SevenNet-l3i5 (machine-learned potential) predicts that Cs2KRbAu2P2 (Pm) has a lowest optical phonon at the zone centre (negative if imaginary) of 34.28 cm⁻¹.
r2SCAN meta-GGA predicts that molybdenum mononitride (P63/mmc) (+2.4% biaxial strain in the (10-10) plane) has a volume of 10.3 Å³ per atom. Experimentally, unstrained MoN (P63mc) has a volume of 10.01 Å³/atom (diffraction).
PBEsol on HSE06 bands+SOC gives B2NP (P3m1) (+1.5% biaxial strain in the (11-20) plane) a hole mobility at 300 K (in the strained plane, on average) of 280.6 cm²/(V s).
HSE06 hybrid DFT gives Ir4As4Te3Se (R3) (remark: doubtful: it includes the strain energy of another functional's geometry) an energy of mixing from IrAsTe and IrAsSe in the P213 structure of 20.69 meV/atom.
r2SCAN meta-GGA gives InTlK2O4 (P2/m) a static permittivity of 11.2.
optB88-vdW gives Pd3Sn (Pmmn) (remark: doubtful: it includes the strain energy of another functional's geometry) an energy of formation of -0.30 eV per atom.
PET-OMat-S (machine-learned potential) predicts that NiAs-type palladium monotelluride (-2.25% uniaxial strain along [0001]) has a lowest optical phonon at the zone centre (negative if imaginary) of 62.64 cm⁻¹.
r2SCAN meta-GGA predicts that ordered In0.2Ga0.6Al0.2As (R3m) has a lowest optical phonon at the zone centre (negative if imaginary) of 39.56 cm⁻¹.